{"compound": "sellaite (MgF2)", "system": "-2% biaxial strain parallel to (001)", "method": "CHGNet 0.3.0 (machine-learned potential)", "remark": "without LO-TO splitting", "maximum zone-center phonon frequency (no LO-TO splitting) [cm⁻¹]": 465, "measured": "unstrained MgF2 (P42/mnm): highest zone-centre phonon 515 cm⁻¹ (polarized Raman scattering at room temperature)"}